{"compound": "tetragonal Ca₂Pd", "space_group": "I4/mmm", "method": "DFT (r2SCAN)", "crystallographic density D_x [g/cm3]": 3.634, "⟨d_NN⟩ [Å]": 3.042, "lattice constant a [Å]": 3.580, "length of lattice vector c [Å]": 13.30, "Pd-site bond length averaged over the 8 nearest neighbours [Å]": 3.042}
{"compound": "CdSnS2", "space_group": "P4/mmm", "method": "HSEsol", "DOS within ~0.2 eV of E_F [states/eV per atom]": 0.125}
{"compound": "orthorhombic V₃B₄", "space_group": "Immm", "system": "-2% strain applied along the [100] axis", "method": "DFT (PBEsol)", "DOS within ~0.2 eV of E_F [states/eV per atom]": 0.403, "ΔE vs. the undeformed cell [meV/atom]": 6.542, "uniaxial stress σ (positive in tension) [GPa]": -12.68}
{"compound": "SrMgPt2Si2", "space_group": "P-3m1", "method": "TM", "V/N [A^3/atom]": 18.8}
{"compound": "monoclinic Sc₃In₂AlN₆", "space_group": "P2/m", "method": "DFT (LDA)", "hole effective mass m_h* harmonically averaged over directions [m0]": 0.310}
{"compound": "Ba2ZrGeO6", "space_group": "Fm-3m", "method": "DFT (PBEsol)", "remark": "doubtful: two programs disagree under PBEsol", "wavenumber of the lowest-lying optical phonon at the Brillouin zone centre (negative if imaginary) [cm⁻¹]": 128.4}
{"compound": "hexagonal SrMgAl₄", "space_group": "P6/mmm", "system": "+1% strain applied along the [11-20] axis", "method": "hybrid DFT (HSE06)", "calculated bandgap [eV]": 0.00}
{"compound": "tetragonal KNaSe", "space_group": "P4/nmm", "method": "DFT (r2SCAN)", "remark": "without LO-TO splitting", "highest phonon wavenumber at q = 0 (without LO–TO splitting) [cm⁻¹]": 211}
{"compound": "orthorhombic FeVO₄", "space_group": "F222", "measured": "FeVO4 (P-1): ordered moment 4.51 μB (for Fe, the largest of three sites, along the ellipse's major axis, at 2 K, by neutron diffraction)", "method": "DFT (r2SCAN)", "DOS within ~0.4 eV of E_F [states/eV per atom]": 0.149, "largest normal-mode wavenumber at the simulation cell's Brillouin-zone center [cm⁻¹]": 832.6, "maximum spin magnetic moment on a single atom [μB]": 3.811}
{"compound": "tetragonal Nb₂MoAl", "space_group": "P4₂/mmc", "method": "PET-OMAD-S (machine-learned potential)", "wavenumber of the lowest-lying optical phonon at the Brillouin zone centre (negative if imaginary) [cm⁻¹]": 101.6}
{"compound": "rhombohedral Ca₂Rh₃As", "space_group": "R-3m", "system": "+0.5% (0001) biaxial strain", "method": "DFT (r2SCAN)", "lattice constant a [Å]": 5.551, "length of lattice vector c [Å]": 11.88, "crystallographic density D_x [g/cm3]": 7.291, "⟨d_NN⟩ [Å]": 2.671, "distance from rhodium to the closest atom in its first coordination shell [Å]": 2.547, "largest Rh–ligand distance in the first coordination shell [Å]": 3.163}
{"compound": "tetragonal ordered Ba₀.₈Ca₀.₂S", "space_group": "I4/mmm", "method": "DFT (PBEsol)", "hole effective mass m_h* harmonically averaged over directions [m0]": 0.592, "Voigt–Reuss–Hill shear modulus [GPa]": 27.05, "Young's modulus (Voigt–Reuss–Hill average) [GPa]": 68.24, "elastic stiffness coefficient c11 [GPa]": 81.48, "elastic stiffness coefficient c12 [GPa]": 43.33}
{"compound": "orthorhombic ordered MgTe₀.₂Se₀.₈", "space_group": "Immm", "method": "hybrid DFT (HSE06)", "calculated bandgap [eV]": 1.65}
{"compound": "Cu2InAlS4", "space_group": "I-42m", "system": "-3% uniaxial strain along [001]", "method": "PET-OMAD-S (machine-learned potential)", "V/N [A^3/atom]": 19.2}
{"compound": "orthorhombic NbMo₂", "space_group": "Cmcm", "system": "at a pressure of 6 GPa", "method": "DFT (r2SCAN)", "largest Nb–ligand distance in the first coordination shell [Å]": 2.787, "change in cell volume [%]": -2.364}
{"compound": "tetragonal Mg₄PdSn", "space_group": "I422", "method": "DFT (LDA)", "remark": "doubtful: it includes the strain energy of another functional's geometry", "heat of formation [eV atom⁻¹]": -0.30}